DFT results

SnCaSr2TeSe3 [Pm] by DFT (r2SCAN) → formation energy from the elements -1.7 eV/atom
HfNi3 [Pm-3m], on the lattice of HfIr3 by SOGGA → net magnetic moment μ 0.0 Bohr magnetons per atom
ScBaSe2F [P4/mmm] by DFT (r2SCAN) → minimum optical phonon frequency ω_min at the Γ point (imaginary modes negative) 63.14 cm^-1, average κL at 300 K 5.178 W/(m K), κ_lat ⊥ c at 300 K 3.941 W/(m K), directionally averaged lattice thermal conductivity at 300 K without isotope scattering 5.240 W/(m K)
Cs2FCl [R-3m] by SevenNet-0 (machine-learned potential) → atomic volume 36 Å3/atom
YGa2AlN4 [I-4] by PET-MAD-S 1.6+D3(BJ) (machine-learned potential) → G_VRH 68.18 GPa, Hill-averaged Young's modulus 180.5 GPa, stiffness matrix element C11 243.9 GPa, stiffness matrix element C12 133.8 GPa, stiffness matrix element C13 149.5 GPa, stiffness matrix element C33 190.5 GPa
GaIn2AsP2 [I-4m2] by DFT (LDA) → atomic volume 24 Å3/atom
KNaAg2C4N4 [P2/m], at 2 GPa by DFT (LDA) → atomic volume 15 Å3/atom
La2BaO2 [I4/mmm], in the BaY2O2 lattice by hybrid DFT (HSE06) → theoretical energy band gap 0.0 eV
strontium scandate [Ama2], +1% isotropic strain within the (010) plane by DFT-PBEsol → minimum optical phonon frequency ω_min at the Γ point (imaginary modes negative) -44.03 cm^-1, average ε∞ 3.504, long-wavelength index of refraction (isotropic average) 1.872
Ni3YSi2 [Cmmm] by DFT-PBEsol → atomic volume 13 Å3/atom
ZrPS [P4/nmm] by SCAN (remark: doubtful: it includes the strain energy of another functional's geometry) → formation energy from the elements -1.4 eV/atom
Hg2Zn3BeS5Se [Cm] by hybrid DFT (HSE06) → theoretical energy band gap 1.7 eV
RhWZr2 [P4/mmm] by vdW-DF-cx → atomic volume 18 Å3/atom
Nb8TeSe3 [I4mm] by rVV10 → atomic volume 21 Å3/atom
TlBiF6 [R-3] by DFT-PBEsol → static k value 10
bismuth niobate [P2/c], in the InNbO4 lattice by hybrid DFT (HSE06) → theoretical energy band gap 3.1 eV [experiment: unstrained BiNbO4 (phase not stated): band gap 3.5 eV]
Ag2La2O5 [C2/m], pressure: 8 GPa by PET-OMAD-S (machine-learned potential) → minimum optical phonon frequency ω_min at the Γ point (imaginary modes negative) 70.50 cm^-1
In3AlN2PAs [Cm] by DFT (r2SCAN) → atomic volume 19 Å3/atom
Sb2Ti4O11 [C2/m] by AM05 → conduction-band effective mass 1.48 m₀
BSi2Sb [I-42d] by PBEsol+D3 → DOS near EF (about ±0.2 eV) 0.078 states/eV per atom
post-perovskite calcium ruthenium trioxide by DFT (r2SCAN) → atomic volume 11 Å3/atom [experiment: CaRuO3 (Pnma): volume 11.29 Å³/atom (diffraction)]
PdNiPt4Fe6 [I4/mmm] by hybrid DFT (HSE06) → atomic volume 14 Å3/atom
PtCs2F4Cl2 [I4/mmm], -2% [001] uniaxial strain by DFT (r2SCAN) → minimum optical phonon frequency ω_min at the Γ point (imaginary modes negative) 37.74 cm^-1, average ε∞ 2.750, long-wavelength index of refraction (isotropic average) 1.658, birefringence (ne − no) 0.183
Mn4Ce4SiGe3 [I4mm], pressure: 10 GPa by hybrid DFT (HSE06) → theoretical energy band gap 0.0 eV